PBEsol gives Mn substituting for Si (site 1 of 7) in 21R-SiC (R3m) (14.3% Mn) (remark: doubtful: the moment doesn't fit the electron count, so bands are partly filled on this k-mesh) a total spin magnetic moment of the cell of 1.765 Bohr magnetons and a largest on-site spin moment of 1.681 Bohr magnetons. r²SCAN gives N substituting for Se in rock-salt ScSe (Fm-3m) (1 in 16) (remark: doubtful) a substitution energy of -0.1 eV. r²SCAN predicts that Ir2ZnAl (Fm-3m) has a density of states N(E) averaged over approximately E_F ± 0.2 eV of 0.234 states/eV per atom and a ⟨v_F⟩ of 10.34 10⁵ m/s. PET-OMAD-S (machine-learned potential) gives tetragonal PdNbZr2 (P4/mmm, tetragonal) a modulus of rigidity (Hill average) of 37.58 GPa, a VRH-averaged elastic modulus E of 102.6 GPa, a stiffness matrix element C11 of 163.6 GPa, a stiffness matrix element C12 of 123.2 GPa, a stiffness matrix element C13 of 99.88 GPa and a stiffness matrix element C33 of 169.5 GPa. HSE06 gives neutral interstitial hydrogen in cubic Cu5La (F-43m, cubic) (24-atom cell) a density of states N(E) averaged over approximately E_F ± 0.4 eV of 0.336 states/eV per atom. PBEsol predicts that tetragonal Pt3CoFe2 (P4/mmm, tetragonal) has a density of states N(E) averaged over approximately E_F ± 0.4 eV of 0.924 states/eV per atom, an electron spin polarization in an energy window around E_F of -39.98 % and a largest on-site spin moment of 2.851 Bohr magnetons. PBEsol predicts that a neutral rhodium vacancy in rhombohedral AuPd2RhSc4 (R-3m, rhombohedral) (32-atom cell, from the pure elements) has a ΔE_f of 2.4 eV. HSE06 gives a neutral titanium vacancy in tetragonal Pt2Ta5Ti (P-4m2, tetragonal) (32-atom cell) a density of states N(E) averaged over approximately E_F ± 0.4 eV of 0.517 states/eV per atom. HISS gives rhombohedral Sn2HfSe6 (R-3, rhombohedral) a computed lowest direct band-gap energy E_dir of 1.544 eV. EAM (force field) gives orthorhombic Co7Ti2 (Fmmm, orthorhombic) (remark: without LO-TO splitting) a maximum zone-center phonon frequency (no LO-TO splitting) of 430 cm-1. N12-SX gives the cubic AlAuScLi(110) surface (F-43m, cubic) (4.5 Å film) a CBM depth below vacuum of 2.8 eV. Experiment gives NbLuO4 (C2/c) a = 6.981, b = 10.827, c = 5.041 Å (single crystal, single-crystal X-ray diffraction, on the paper's own axes). HSE06 predicts that M-fergusonite NbLuO4 has a unit cell dimension a of 6.984 Å, a b of 10.86 Å, a cell length c of 5.040 Å, a density of 7.729 g cm⁻³, a mean nearest-neighbour distance of 1.937 Å and a β (conventional cell) of 131.7 deg. PET-OMat-S (machine-learned potential) predicts that orthorhombic NbCuCs2S4 (Fddd, orthorhombic) has a modulus of rigidity (Hill average) of 7.12 GPa, a VRH-averaged elastic modulus E of 18.65 GPa, a highest phonon frequency at q = 0 for the cell used in the calculation of 431.8 cm-1, a ν_H of 0.309, a polycrystalline longitudinal sound velocity of 2.700 km/s and a S-wave velocity of the polycrystalline material of 1.419 km/s. r²SCAN gives tetragonal ordered SrSe0.8Te0.2 (I4/m, tetragonal) a formation enthalpy of -2.3 eV/atom. MACE-MPA-0 (machine-learned potential) predicts that a neutral boron antisite on the germanium site in hexagonal Co6BGe2 (P-62m, hexagonal) (27-atom cell, from the pure elements) has a ΔE_f of 0.3 eV. HISS gives the (001) surface of monoclinic GeO2 (P21/c) (9.6 Å film) a CBM depth below vacuum of 4.5 eV. optB88-vdW gives niobium substituting for molybdenum (site 3 of 3) in monoclinic Mo3WS2Te6 (Pm, monoclinic) (1 in 6) (remark: doubtful: it includes the strain energy of another functional's geometry) a substitution energy of -1.0 eV. LDA gives the tetragonal ZnMn2V(110) surface (P4/mmm, tetragonal) (8.2 Å film) (remark: doubtful: it includes the strain energy of another functional's geometry) a surface formation energy of 3.0 J/m². r2SCAN+rVV10 predicts that trigonal Ga4Zr8CN3 (P-3m1, trigonal) has a density of states N(E) averaged over approximately E_F ± 0.4 eV of 0.329 states/eV per atom. r²SCAN gives indium substituting for thallium in CrVO4-type TlPO4 (1 in 6) a computed largest energy gap near the Fermi level of 1.632 eV and a computed E_LUMO − E_HOMO of 1.632 eV. HSE06 predicts that the monoclinic Al2InNAs2(010) surface (Cm, monoclinic) (5.6 Å film) has a VBM depth below vacuum of 5.4 eV. HSE06 predicts that monoclinic Ga2ZnPo3Te (Cm, monoclinic) has a computed energy band gap of 0.5 eV. HSE06 gives the tetragonal CuPt2Co(110) surface (P4/mmm, tetragonal) (5.7 Å film) (remark: doubtful: it includes the strain energy of another functional's geometry) a surface formation energy of 1.9 J/m². r²SCAN gives a (100)-oriented film of Ag8Au3 (about 9 Å thick ({510} on the underlying cubic axes), with Zn for the outermost Ag) an E_vac − E_F of 4.3 eV.